Calculated properties

Crystal & Symmetry & Case & Theory & Remark & E$_{form}$ [eV per atom] & experimental value \\
\hline
Bi$_{2}$Te$_{2}$Se & P2$_{1}$/m, #11 & - & SCAN & doubtful: it includes the strain energy of another functional's geometry & -0.13 & Bi2Te2Se (R-3m): formation enthalpy = -102 kJ/mol, or -0.211 eV per atom (at 298 K, by electromotive force measurements) \\
Ag2Cd4InGaSe8 & Amm2 & - & r²SCAN & - & -0.64 & - \\
Ga5N2PAs2 & R3m & - & HSE06 & doubtful: it includes the strain energy of another functional's geometry & -0.18 & - \\
FeCo$_{2}$Ni & P4mm, #99 & - & r²SCAN & doubtful: it includes the strain energy of another functional's geometry & -0.03 & - \\
Rb$_{2}$PtTe$_{2}$ & Immm, #71 & - & HSE06 & doubtful: it includes the strain energy of another functional's geometry & -0.97 & - \\
Fe$_{4}$Pt$_{3}$Pd$_{2}$ & C2/m, #12 & - & BEEF-vdW & doubtful: it includes the strain energy of another functional's geometry & -0.14 & - \\
YGa$_{3}$ & R$\bar{3}$m, #166 & - & PET-OMAD-S (machine-learned potential) & - & -0.58 & - \\
Cd$_{3}$Hg$_{2}$S$_{2}$Se$_{3}$ & R3m, #160 & - & MACE-MPA-0+D3(BJ) (machine-learned potential) & - & -0.45 & - \\
Ca$_{2}$AgGaN & P2$_{1}$/m, #11 & - & MACE-MPA-0 (machine-learned potential) & - & -0.57 & - \\
MgLa$_{2}$FeSe$_{5}$S & P1, #1 & - & PBEsol & - & -1.24 & - \\
CsVP$_{2}$S$_{7}$ & C2, #5 & - & TM & doubtful: it includes the strain energy of another functional's geometry & -0.72 & - \\
MgMoF6 & C2/m & sheet, 1 layer & LDA & doubtful: it includes the strain energy of another functional's geometry & -2.91 & - \\
ordered Fe$_{3}$Al$_{0.75}$Ga$_{0.25}$ & Imm2, #44 & - & PET-OMat-S (machine-learned potential) & - & -0.16 & - \\
Mg3Ta2TiOs6 & Cmmm & - & r2SCAN+SOC & - & -0.20 & - \\
KNaZnSe$_{2}$ & C2/c, #15 & - & PBEsol & - & -0.94 & - \\
Pb$_{2}$Cd$_{2}$SnSe$_{5}$ & R$\bar{3}$m, #166 & - & LAK & doubtful: it includes the strain energy of another functional's geometry & -0.58 & - \\